Simulation summary

GeV3O9 [Cc, #9] / Boltzmann equation in the hybrid HSE06 / coherence fraction κC/κL at 300 K (HSE06, BTE): 39.36 % / average phonon linewidth-to-frequency ratio at 300 K from the Boltzmann transport equation with HSE06: 4.28 %
HgGa2GeAs4 [I-42m] / r2SCAN+rVV10 / ΔEf: -0.20 eV per atom
gamma-lithium metaborate / HSE / computed minimum direct energy gap: 9.28 eV [measured: LiBO2 (P21/c): optical gap = 7.56 eV (vacuum-UV transmission cutoff)]
AgZnGaTe3 [C222_1, #20], temperature: 300 / HSE / lattice thermal cond. κ_latt ∥ c (T = 300 K, HSE06, Boltzmann eq.): 3.32 W/m-K